Calculated properties

monoclinic ReMo$_{3}$S$_{5}$Se$_{3}$ in Pm, +0.75% biaxial strain in the (001) plane by GFN1-xTB (tight binding) (remark: doubtful: it relaxed to a cell whose proportions differ from the given one's by over 8%) → density of states within about 0.4 eV of the Fermi level 0.287 states/eV per atom, energy relative to the unstrained cell 0.879 meV/atom, mean in-plane stress, positive in tension 1.028 GPa
HfSeTe, sheet, +6% biaxial strain in its plane by PBEsol → lowest optical phonon at the zone centre (negative if imaginary) 80.79 cm⁻¹
Ga$_{2}$SeTe$_{2}$, two-dimensional crystal by BLYP → density of states within about 0.2 eV of the Fermi level 0.395 states/eV per atom
cubic BeNaAs in F$\bar{4}$3m by PET-MAD-S 1.6 (machine-learned potential) → shear modulus (Hill average) 29.59 GPa, Young's modulus (Hill average) 76.64 GPa, energy relative to the P63/mmc structure 317.6 meV/atom, Poisson's ratio (Hill average) 0.295, longitudinal speed of sound in a polycrystal 5.313 km/s, transverse speed of sound in a polycrystal 2.865 km/s
trigonal ordered Ga$_{0.5}$Al$_{0.5}$N in P3m1, +1% uniaxial strain along [0001] by PBEsol → static dielectric constant 9.5
hexagonal ordered VS$_{1.5}$Se$_{0.5}$ in P$\bar{6}$m2, P-6m2 order with 20% unlike pairs by PBE+D3(BJ) → formation energy -0.91 eV per atom
SiO2 in C2/c by Tersoff (force field) → volume 16.0 Å³ per atom; vs observed: SiO2 (P3221): volume 12.56 Å³/atom (diffraction)
Hf$_{3}$Se$_{5}$S, two-dimensional crystal, +2.4% biaxial strain in its plane by PBE → electron affinity 4.88 eV
hcp cobalt metal in P6$_{3}$/mmc by r²SCAN+rVV10 → density of states within about 0.2 eV of the Fermi level 0.795 states/eV per atom, mean Fermi velocity 3.911 10⁵ m/s, spin polarisation near the Fermi level -69.53 %, largest spin moment on one atom 1.747 μB; vs observed: ordered moment 1.71 μB (powder, for Co)
cubic GaNiMnV in P$\bar{4}$3m by PBE → lattice constant a 5.781 Å
HfZrO4 in P-4m2, -2% biaxial strain in the (001) plane by r2SCAN → energy relative to the unstrained cell 17.94 meV/atom, mean in-plane stress, positive in tension -12.89 GPa
TaW2 in Fmmm, -1% uniaxial strain along [100] by SevenNet-l3i5 (machine-learned potential) → energy relative to the unstrained cell 0.989 meV/atom, uniaxial stress, positive in tension -1.887 GPa
monoclinic Ge$_{3}$C in C2/m by r2SCAN → volume 16.8 Å³ per atom
cubic iron thiogermanate in Fd$\bar{3}$m by RPBE → density of states within about 0.4 eV of the Fermi level 0.496 states/eV per atom
trigonal SnTaSe$_{4}$ in P$\bar{3}$m1, +3% biaxial strain in the (0001) plane by optB88-vdW → density of states within about 0.2 eV of the Fermi level 0.459 states/eV per atom, energy relative to the unstrained cell 18.34 meV/atom, mean in-plane stress, positive in tension 3.569 GPa
rock-salt indium mononitride in Fm$\bar{3}$m by PBE → bulk modulus 150 GPa; vs observed: bulk modulus 170 GPa
trigonal Al$_{2}$Ga$_{6}$P$_{7}$As in P3m1 by r2SCAN → volume 20.6 Å³ per atom
cubic PbMg$_{3}$S$_{4}$ in Pm$\bar{3}$m by PBE → density of states within about 0.2 eV of the Fermi level 0.021 states/eV per atom
K4CrPtF12 in R-3m by HSEsol → magnetic moment 0.11 μB per atom
cubic rubidium trifluorocadmate in Pm$\bar{3}$m, -1.5% biaxial strain in the (110) plane by PBE → volume 18.0 Å³ per atom
tetragonal ordered W$_{0.75}$Mo$_{0.25}$O$_{3}$ in P4/mmm by PBEsol → formation energy -2.13 eV per atom
tetragonal Cu$_{2}$Sn$_{3}$CdO$_{6}$ in P4mm by LDA (remark: doubtful: it includes the strain energy of another functional's geometry) → formation energy -1.09 eV per atom
ordered WSe$_{1.5}$Te$_{0.5}$, two-dimensional crystal, +3% uniaxial strain in its plane, at right angles to a shortest lattice vector by PBEsol → calculated band gap 1.37 eV
ordered In$_{0.5}$Ga$_{0.5}$Se, two-dimensional crystal, +0.8% uniaxial strain along a shortest lattice vector by HSE03 (remark: doubtful) → ionization energy 6.23 eV
tetragonal CuSnO$_{2}$ in P4mm by PBEsol → density of states within about 0.2 eV of the Fermi level 0.476 states/eV per atom, mean Fermi velocity 3.082 10⁵ m/s
trigonal Ti$_{2}$ZrN$_{3}$ in P$\bar{3}$m1 by optB88-vdW → volume 10.5 Å³ per atom
rhombohedral germanium carbide in R3m by AM05 (remark: doubtful: it includes the strain energy of another functional's geometry) → formation energy 0.39 eV per atom
cubic KTe$_{2}$O$_{6}$ in Fd$\bar{3}$m by MACE-MPA-0 (machine-learned potential) → lowest optical phonon at the zone centre (negative if imaginary) 42.27 cm⁻¹
MgSiP2O8 in Amm2 by TPSS (remark: doubtful: it includes the strain energy of another functional's geometry) → formation energy -2.30 eV per atom
MoW$_{3}$S$_{7}$Te, two-dimensional crystal by r2SCAN (remark: doubtful) → hole mass (harmonic mean over directions) 2.708 m_e
monoclinic ordered NiGe$_{0.125}$Si$_{0.875}$ in Pm, +1.5% uniaxial strain along [100] by SevenNet-0 (machine-learned potential) → volume 12.4 Å³ per atom
B2 caesium chloride by PBE (remark: without LO-TO splitting) → highest zone-center phonon 75 cm⁻¹; vs observed: CsCl (Pm-3m): highest zone-centre phonon 101 cm⁻¹ (film, far-infrared transmission)